Simulation summary

r²SCAN+D4 run on SiF4 (I-43m) finished: formation energy = -3.4 eV per atom
r2SCAN run on B20 RuGe (#198) finished: density = 10.09 g/cm³, energy above competing phases = 7 meV/atom, cohesive energy = 5.35 eV/atom
r2SCAN run on Ba2Mn2As3F (#44) finished: density = 5.47 g/cm³, energy above competing phases = -3 meV/atom, cohesive energy = 4.10 eV/atom, states at Fermi level = 0.03 per eV per atom
r2SCAN run on Nb3N4 (#220) finished: net magnetic moment = 0.0 μB per atom
PBE run on Nd2O2Se (#164) finished: volume = 20 Å³ per atom [experimental value: volume 19.12 Å³/atom (diffraction)]
r²SCAN+rVV10 run on ordered ThSe1.5S0.5 (#4) finished: shear modulus = 26 GPa, Young's modulus = 67 GPa
PBE run on YRh2Ge2 (#139) finished: net magnetic moment = 0.0 μB per atom
r2SCAN run on Na3Al(BO3)2 (#2) finished: net magnetic moment = 0.0 μB per atom
r2SCAN run on K3BP2 (Immm) finished: formation energy = -0.5 eV per atom
PBEsol+DMFT at 600 K run on Mn6Cr2O9 (#148), double counting: following, kelvin: 600 finished: magnetic ions' share of the states at the poorer edge of the gap by DMFT, taken as 0 if there is no gap or a wide band sets it = 40 %, mean lasting moment of the Mn atoms by DMFT = 4.8 μB
HSE06 run on CsLiCd3S4 (#160) finished: computed least direct gap = 2.41 eV, density = 4.32 g/cm³, energy above competing phases = 39 meV/atom
r2SCAN run on NaC4N3 (#2) finished: formation energy = 0.1 eV per atom